First-principles data

Experiment gives unstrained O2Si (P3221) a volume of 12.56 Å³/atom (diffraction). According to Tersoff (force field), α-quartz O2Si (biaxial ε_∥ = +0.5%, (0001) plane) has a volume of 13.8 Å3/atom.